First-principles data

compound, space group, system, functional, remark, highest Γ-point phonon frequency [cm^-1], measured
KLiTa2O6, R3m, -, SevenNet-0 (machine-learned potential), without LO-TO splitting, 909, -
Cd1 Pb1 Te2, No. 31, -, PET-MAD-S 1.6 (machine-learned potential), without LO-TO splitting, 125, -
MnCoPtNi9, P4mm, -, MACE-MPA-0 (machine-learned potential), without LO-TO splitting, 254, -
As3 Ga2 In1, No. 156, +1.6% biaxial strain in the (10-10) plane, GFN1-xTB (tight binding), without LO-TO splitting, 235, -
CuCrAsCl, R3m, -, PET-OMat-S (machine-learned potential), without LO-TO splitting, 289, -
Bi4 Br1 Cl3 O4, No. 38, -, SevenNet-0+D3(BJ) (machine-learned potential), without LO-TO splitting, 477, -
ordered Ge0.625Si0.375, No. 156, -, Tersoff (force field), without LO-TO splitting, 437, -
Ba2 O6 Ru1 Ta1, No. 225, -, CHGNet 0.3.0 (machine-learned potential), without LO-TO splitting, 692, -
Cu1 In2 Li1 Se4, No. 82, -1.2% biaxial strain in the (001) plane, PET-OMAD-S (machine-learned potential), without LO-TO splitting, 374, -
Ge1 P2 Pb1, No. 160, -, MACE-MPA-0+D3(BJ) (machine-learned potential), without LO-TO splitting, 386, -
Ba4 Cd1 Sn2 Zn1, No. 166, -, PBE, without LO-TO splitting, 92, -
Au1 Li2 Pd1, No. 225, -, PBE, without LO-TO splitting, 411, -
Au4 Co5 Sn3, No. 156, -, SevenNet-l3i5 (machine-learned potential), without LO-TO splitting, 217, -
Al2 In1 N7 Sc4, No. 107, -, PET-MAD-S 1.6 (machine-learned potential), without LO-TO splitting, 793, -
ScAg2, I4/mmm, +1.5% uniaxial strain along [110], PET-OMat-S (machine-learned potential), without LO-TO splitting, 203, -
CaAl2, Fd-3m, on the lattice of BaAl2, PBEsol, without LO-TO splitting, 257, -
Ga1 In1 O3, No. 194, on the lattice of ScInO3, PBE, without LO-TO splitting, 526, -
Au1 Cu7 In4, No. 164, -, PET-OMat-S (machine-learned potential), without LO-TO splitting, 186, -
PbSi3C2Ge2, Pmm2, -, GFN1-xTB (tight binding), without LO-TO splitting, 832, -
LaYAlGaO6, R3, -, PBE, without LO-TO splitting, 690, -
CdHg2SeTe2, P3m1, -, r2SCAN, without LO-TO splitting, 164, -
2H-WSe2, No. 194, at 2 GPa, r2SCAN+D3(BJ), without LO-TO splitting, 316, WSe2 (P63/mmc) at ambient pressure: highest zone-centre phonon 310 cm⁻¹ (resonant Raman scattering)
fluorite-type CoSi2, No. 225, -1.5% biaxial strain in the (001) plane, PBE, without LO-TO splitting, 342, -
elpasolite Cs2LiLaCl6, Fm-3m, -, PET-OMat-S (machine-learned potential), without LO-TO splitting, 264, -
C2 Hf1 Nb1, No. 123, +4.5% biaxial strain in the (001) plane, PET-OMat-S (machine-learned potential), without LO-TO splitting, 622, -
wurtzite BeO, -, +3% uniaxial strain along [11-20], PBEsol, without LO-TO splitting, 858, "unstrained BeO (bromellite, P63mc): highest zone-centre phonon 1097 cm⁻¹ (Raman)"
Hf1 S1 Si1, No. 129, -, PET-MAD-S 1.6 (machine-learned potential), without LO-TO splitting, 357, -
C15 CaIr2, No. 227, -, PET-OMAD-S (machine-learned potential), without LO-TO splitting, 229, -
Cd1 Mg2 Se4 Zn1, No. 12, -, SevenNet-l3i5 (machine-learned potential), without LO-TO splitting, 226, -
Pt2Pd2GeSi3, Pm, -, MACE-MPA-0 (machine-learned potential), without LO-TO splitting, 340, -
α-Ti, -, +3.6% shear strain between [0001] and [1-100], r2SCAN, "doubtful: differences from other cells or methods may come from unequal k-meshes, smearings or other settings; without LO-TO splitting", 175, -
R8 Si, -, at 7.5 GPa, PBE, without LO-TO splitting, 521, Si (Fd-3m) at ambient pressure: highest zone-centre phonon 520 cm⁻¹ (Raman scattering)